How well do first-principles methods describe Nd2CuO4-type La2PdO4?

Volume
- calculated, SCAN: 14.75 Å³/atom
- calculated, r²SCAN+rVV10: 14.68 Å³/atom
- calculated, WC: 14.55 Å³/atom
- calculated, MACE-MPA-0 (machine-learned potential): 14.88 Å³/atom
- calculated, PET-OMat-S (machine-learned potential): 15.11 Å³/atom
- calculated, vdW-DF2: 16.26 Å³/atom
- calculated, PBEsol: 14.52 Å³/atom
- calculated, PBE: 15.09 Å³/atom
- calculated, vdW-DF-cx: 14.48 Å³/atom
- calculated, HSE06: 14.73 Å³/atom
- calculated, r2SCAN: 14.85 Å³/atom
- calculated, CHGNet 0.3.0 (machine-learned potential): 15.15 Å³/atom
- expt.: 14.82 Å³/atom (diffraction)